Compound  Symmetry  Case  Theory  Calculated smallest valence-to-conduction band gap at the same k-point [eV]  experimental value
InLiCl4  R-3m  under 4 GPa pressure  HSE06@PBE  4.017  -
cubic TiSnO3  -  fixed PbTiO3 cell  HSE  2.078  -
Ge5SiN8  F-43m  -3% biaxial strain in the (001) plane  HSE06@PBE  2.947  -
Zr2PbBaO6  P4/mmm  -  SCAN  3.802  -
Hg3S2Se  Cm  -  HSE  0.165  -
Sc3AlN4  I4/mmm  +1% biaxial strain in the (001) plane  PBE0  2.071  -
SrPbZr2O6  I-42m  -  WC  3.349  -
rutile TiO2  P42/mnm  under +4.5% shear between [001] and [100]  GGA-PBEsol  1.808  unstrained TiO2 (rutile, P42/mnm): smallest direct gap = 3.2 eV
ordered Mg0.5Hg0.5Se  R3m  -  DFT-LDA  0.193  -
Al2BP3  P3m1  on the lattice of Ga2BP3  rev-vdW-DF2  1.307  -
InB3N4  P-43m  -  WC  3.394  -
Zn5MgTe6  Pmm2  -  r²SCAN  2.009  -
TiNI  -  2D sheet, +4% uniaxial strain along the shortest lattice vector  PBE+U  0.594  -
ordered Si0.875Ge0.125  P-43m  (001) plane strained biaxially by -1.2%  HSE06@PBE  0.861  -
ordered GeS0.25Se0.25Te0.5  Pm  -  B3LYP  1.466  -
ordered MoS1.25Se0.75  P3m1  (0001) plane strained biaxially by -2%  DFT-LDA  0.812  -
BaCaHfZrO6  Pmmm  on the lattice of BaPbHfZrO6  GGA-PBEsol  3.395  -
ordered Ge0.5Sn0.5O2  F-43m  -  PBE0  4.641  -
ordered Cd0.5Zn0.5O  P3m1  -  HSE  1.079  -
Cu3ScSe3  R-3  (0001) plane strained biaxially by +1.5%  vdW-DF-cx  1.086  -
ZrSe2  P-3m1  -  HSE  1.654  smallest direct gap = 1.61 eV
Mg3ZnO4  Pm-3m  -  PBEsol+U  3.141  -
cristobalite-type BAsO4  I-4  +3% uniaxial strain along [110], other dimensions held  PBE0@PBE  7.430  -
LiAlO2  P3m1  -  GW (G0W0 from PBE)  4.322  -